Calculated properties

WSe2 (space group P21/m)
functional: r2SCAN+D3(BJ)
volume: 22 Å³/atom
lab value: WSe2 (P63/mmc): volume 20.26 Å³/atom (diffraction)

C₁₆H₁₂N₂O₈PtS₄ (space group P1̄, #2), at 4 GPa
functional: rVV10
remark: doubtful: the cell isn't fully relaxed
volume: 10 Å³/atom
lab value: C16H12N2O8PtS4 (P-1) at ambient pressure: volume 11.49 Å³/atom (173 K, diffraction)

UAu2Ge2 (space group I4/mmm)
functional: r2SCAN meta-GGA
remark: not the ground state
volume: 20 Å³/atom

Pb₂HgS₃ (space group I4/mmm, #139)
functional: MACE-MPA-0 (machine-learned potential)
volume: 26 Å³/atom

Mg2STe (space group P1)
functional: MS0
volume: 28 Å³/atom

HgSbAs (space group P3m1, #156)
functional: HSE06 hybrid DFT
remark: doubtful: it relaxed to a cell whose proportions differ from the given one's by over 8%
volume: 27 Å³/atom

Ti₄SnS₁₀ (space group C2/m, #12)
functional: r2SCAN+D3(BJ)
volume: 20 Å³/atom

Lu₂ZnSi₂ (space group Immm, #71)
functional: GGA-PBEsol
volume: 18 Å³/atom

ordered Hf₀.₅Ti₀.₅S₂ (space group C2/m, #12)
functional: BEEF-vdW
volume: 23 Å³/atom

PbFCl-type NdSF
functional: r2SCAN meta-GGA
volume: 18 Å³/atom
lab value: volume 17.76 Å³/atom (diffraction)

Ta₅CN₄ (space group R3̄m, #166)
functional: MACE-MPA-0 (machine-learned potential)
volume: 11 Å³/atom

Ba₂Sr₂TiGeS₈ (space group Pm, #6)
functional: r2SCAN meta-GGA
volume: 27 Å³/atom

GaCl₃ (gallium trichloride) (space group P1̄, #2), at 8 GPa
functional: r2SCAN+D3(BJ)
volume: 20 Å³/atom
lab value: GaCl3 (C2/m) at ambient pressure: volume 29.31 Å³/atom (diffraction)

LiScO2 (space group R-3m)
functional: r2SCAN+D3(BJ)
volume: 12 Å³/atom

CsCN (cesium cyanide) (space group Cc, #9), at 0.5 GPa
functional: HSE06 hybrid DFT
volume: 31 Å³/atom

Y₃PdNiCuGa₃ (space group P6̄, #174)
functional: SevenNet-0 (machine-learned potential)
remark: doubtful: it relaxed to a cell whose proportions differ from the given one's by over 8%
volume: 19 Å³/atom

gamma''-NbNi3 (space group I4/mmm)
functional: PET-OMat-S (machine-learned potential)
volume: 12 Å³/atom
lab value: volume 12.14 Å³/atom (diffraction)

C₂CuN₂Se₂ (space group C2/m, #12), at 1 GPa
functional: DFT-LDA
volume: 16 Å³/atom

TaNbO5 (space group Pm), at 10 GPa
functional: GGA-PBEsol
volume: 12 Å³/atom

GdCoPbSi2 (space group C2)
functional: PET-OMat-S (machine-learned potential)
volume: 19 Å³/atom

TaW₃S₇Te (space group P3m1, #156)
functional: rVV10
volume: 20 Å³/atom

ordered VSe₁.₅Te₀.₅ (space group R3m, #160)
functional: r2SCAN+rVV10
volume: 22 Å³/atom

Ca₅Au₄Mg (space group P4/mmm, #123)
functional: GGA-PBEsol
volume: 24 Å³/atom

BaNiPdP₄ (space group I4̄m2, #119), -1.5% uniaxial strain along [100]
functional: HSEsol
volume: 18 Å³/atom

C₆H₈Cl₂N₂Pd (space group P2/c, #13), +2% biaxial strain in the (010) plane
functional: rVV10
volume: 12 Å³/atom
lab value: unstrained C6H8Cl2N2Pd (P2/c): volume 11.60 Å³/atom (296 K, diffraction)

Mg6SeS2Te3 (space group P31m), +0.5% biaxial strain in the (0001) plane
functional: MACE-MPA-0+D3(BJ) (machine-learned potential)
volume: 28 Å³/atom

ordered Zr₀.₂₅Ti₀.₇₅S₂ (space group C2/m, #12)
functional: rVV10
volume: 21 Å³/atom

arsenopyrite-type rhodium diantimonide
functional: N12
volume: 21 Å³/atom
lab value: volume 21.58 Å³/atom (diffraction)

Cr₇Ru (space group I4/mmm, #139)
functional: r2SCAN meta-GGA
remark: doubtful
volume: 13 Å³/atom

LaCrC₂ (space group Amm2, #38)
functional: PET-OMat-S (machine-learned potential)
volume: 15 Å³/atom

scheelite-type scandium vanadate (space group I4₁/a, #88), -1.6% uniaxial strain along [110]
functional: GGA-PBEsol
volume: 10 Å³/atom
lab value: unstrained ScVO4 (I41/amd): volume 11.72 Å³/atom (diffraction)

Pd2S (space group P63/mmc)
functional: r2SCAN meta-GGA
volume: 16 Å³/atom